1. MnP2SnS6 (C2): rev-vdW-DF2 volume 22.4 Å³ per atom
2. BaSrTi2O6 (Fm-3m): MACE-MPA-0+D3(BJ) (machine-learned potential) formation energy -3.35 eV per atom
3. Nb2W3C2N3 (P3m1): DFT (PBEsol) formation energy -0.60 eV per atom
4. Y2CdZrO6(001) slab (P21/c), 8.6 Å film: DFT (PBE) ionization potential 5.39 eV
5. GeSiO4(110) slab (C2221), 10.0 Å film: PW91 computed band gap 3.80 eV
6. Ta2Nb3N5 (Amm2), C substituting for N (site 1 of 3), 20% C: DFT (PBE) (remark: doubtful) density of states within about 0.4 eV of the Fermi level 0.320 states/eV per atom
7. bismuth trifluoride (Pnma): DFT (PBE) formation energy -2.45 eV per atom [experimental value: formation enthalpy = -899.6 kJ/mol, or -2.331 eV/atom (solution calorimetry)]
8. BAlAs2 (P-4m2), neutral As vacancy (VAs), 32-atom cell: DFT (PBE) mean outward shift of the defect site's first shell of neighbours -0.002 Å, largest shift of a host atom 0.503 Å